First-principles data

Q: What does BEEF-vdW give for Na₂SiS₃ (Cmc2₁) (using the Ag₂SiS₃ cell parameters)?
A: The calculated smallest direct gap is 3.236 eV.

Q: What does PBEsol give for Ca2ScBiO6 (Fm-3m)?
A: The calculated smallest direct gap is 2.339 eV.

Q: What does HSEsol give for CuKH₃ (I4/mmm) (using the KAuH₃ cell parameters)?
A: The calculated smallest direct gap is 2.300 eV.

Q: What does r²SCAN+D3(BJ) give for CrS₂ (Fmm2) (using the VS₂ cell parameters) (remark: doubtful: the gap is so narrow that the bands may be crossed or inverted)?
A: The calculated smallest direct gap is 0.764 eV.

Q: What does r2SCAN give for Kr (Fm3̄m) (at p = 4 GPa)?
A: The calculated smallest direct gap is 8.355 eV.
Measurements on Kr (solid, Fm-3m) at ambient pressure find a band gap of 11.6 eV (single crystal).

Q: What does TASK give for Ga₂STe₂ (Imm2) (under biaxial strain of -0.75% in the (100) plane)?
A: The calculated smallest direct gap is 2.586 eV.

Q: What does DSH give for double perovskite TaYSr₂O₆ (at p = 12 GPa)?
A: The calculated smallest direct gap is 6.835 eV.
As measured, TaYSr2O6 (P21/c) at ambient pressure has an optical gap of 4.7 eV (at room temperature, from the onset of optical absorption).

Task: estimate the HSE06 result for TlNa₂SbO₄ (I4̄2m).
Answer: calculated smallest direct gap 3.827 eV and hole mass (harmonic mean over directions) 1.403 m_e

Task: estimate the mTASK result for Zn₃Be₂Se₅ (R3m).
Answer: calculated smallest direct gap 3.674 eV

Task: estimate the HSE06 result for Cs2ZnCdAs2 (P-4m2).
Answer: calculated smallest direct gap 0.631 eV

Task: estimate the mBEEF result for baddeleyite-type TiO₂ (uniaxial strain ε = +3% along [010]).
Answer: calculated smallest direct gap 2.836 eV
Measurements on unstrained TiO2 (anatase, I41/amd) find a smallest direct gap of 3.98 eV (experiment quoted from earlier work).

Task: estimate the M05-2X result for MoF6 (Pnma) (-0.75% uniaxial strain along [001]).
Answer: calculated smallest direct gap 9.647 eV